First-principles data

Task: estimate the PBE+D3(BJ) result for a neutral H interstitial in 4H-SnSe2 [P63mc] (under -3% of biaxial strain in the (0001) plane, 24-atom cell, Se-rich).
Answer: formation energy E_f 0.6 eV

Task: estimate the r2SCAN+rVV10 result for H2CuSO5 [No. 2].
Answer: maximum atom-resolved spin moment 0.710 μ_B

Q: What does PBE give for MgZrRuGa (110) [No. 216] (4.5 Å film) (remark: doubtful: it includes the strain energy of another functional's geometry)?
A: The surface formation energy is 1.4 J/m².

Task: estimate the vdW-DF-C09 result for D022 NbNi3 (100) (5.4 Å film) (remark: doubtful: it includes the strain energy of another functional's geometry).
Answer: surface formation energy 3.3 J/m²

Task: estimate the PET-OMAD-S (machine-learned potential) result for TaW (010) [No. 65] (18.5 Å film).
Answer: surface formation energy 3.0 J/m²

Task: estimate the PBEsol0 result for LiBO2 (lithium metaborate) [No. 122].
Answer: calculated max. energy gap near EF 9.794 eV and calculated energy of the lowest unoccupied state relative to the highest occupied state 9.794 eV
Experimentally, LiBO2 (P21/c) has an optical gap of 7.56 eV (vacuum-UV transmission cutoff).

Q: What does PBE give for PbSnSb2 [No. 187]?
A: The mean atomic volume is 38 Å³ per atom.

Task: estimate the PET-MAD-S 1.6 (machine-learned potential) result for Hg2SeTe (110) [No. 26] (7.8 Å film).
Answer: surface formation energy 0.2 J/m²